DFT results

FeCu3 (space group I4/mmm), on the lattice of FeIr3 by PBEsol+DMFT => largest lasting moment of a d shell in the paramagnet 2.694 μB, largest instantaneous moment of a d shell 2.809 μB
Hf<sub>3</sub>TiCr<sub>2</sub>Si<sub>4</sub> (hafnium titanium chromium silicide) (space group Amm2, no. 38), -1% uniaxial strain along [100] by HSE06 => volume 15.4 Å³/atom
ZrTa3CrN5 (space group R3m) by PBEsol+DMFT => largest lasting moment of a d shell in the paramagnet 2.415 μB, largest instantaneous moment of a d shell 2.778 μB
Sc<sub>2</sub>GeCl<sub>2</sub> (space group R-3m, no. 166) by r²SCAN (remark: doubtful: it includes the strain energy of another functional's geometry) => formation energy -1.75 eV/atom
Mg4Pt2GaGe (space group P-6m2) by r²SCAN => formation energy -0.68 eV/atom
Bi<sub>2</sub>Si<sub>2</sub>O<sub>7</sub> (space group Fd-3m, no. 227) by TM => formation energy -2.00 eV/atom
NiAl<sub>3</sub> (nickel trialuminide) (space group P6<sub>3</sub>/mmc, no. 194), on the lattice of IrAl3 by HSE06 => calculated band gap 0.00 eV; vs observed: unstrained NiAl3 (Pnma): band gap 0 eV (metallic, no gap)
VMo2S4 (space group C2/m), +2.4% uniaxial strain along [001] by GGA-PBEsol => volume 15.5 Å³/atom; vs observed: unstrained VMo2S4 (C2/m): volume 16.03 Å³/atom (diffraction)
Ge<sub>6</sub>SnSi<sub>3</sub>C<sub>6</sub> (space group Pm, no. 6), +2% biaxial strain in the (001) plane, other dimensions held by TASK => mean electron effective mass 0.24 m_e
USb<sub>2</sub> (uranium diantimonide) (space group P4/nmm, no. 129), +1.5% uniaxial strain along [110], other dimensions held by GGA-PBEsol => density of states within about 0.4 eV of the Fermi level 2.180 states/eV per atom, largest spin moment on one atom 1.798 μB, energy relative to the unstrained cell 3.192 meV/atom, uniaxial stress, positive in tension 2.607 GPa; vs observed: unstrained USb2 (ZrSiS type, P4/nmm): ordered moment 1.9 μB (for U)
Fe7Pt (space group Pmmm) by GGA-PBEsol (remark: without LO-TO splitting) => highest zone-center phonon frequency 310 cm-1
Mn-Fe-Al compound MnFe<sub>2</sub>Al<sub>3</sub> (space group Cmmm, no. 65), at 8 GPa by OFR2 => net magnetic moment 0.52 μB/atom
Ba2Si3O8 (space group C2/m), on the lattice of Sr2Si3O8 by vdW-DF => calculated band gap 3.99 eV
Sr<sub>2</sub>CaGa<sub>2</sub>P<sub>4</sub> (strontium calcium gallium phosphide) (space group P1, no. 1) by GGA-PBEsol => hole mass (harmonic mean over directions) 0.299 m_e
C<sub>10</sub>H<sub>4</sub>Cl<sub>5</sub>NO<sub>2</sub>S (space group P-1, no. 2) by rVV10 (remark: without LO-TO splitting) => highest zone-center phonon frequency 3124 cm-1
Ta<sub>2</sub>VWN<sub>4</sub> (tantalum vanadium tungsten nitride) (space group P3m1, no. 156), -3.6% biaxial strain in the (0001) plane, other dimensions held by r2SCAN+rVV10 => density of states within about 0.2 eV of the Fermi level 0.214 states/eV per atom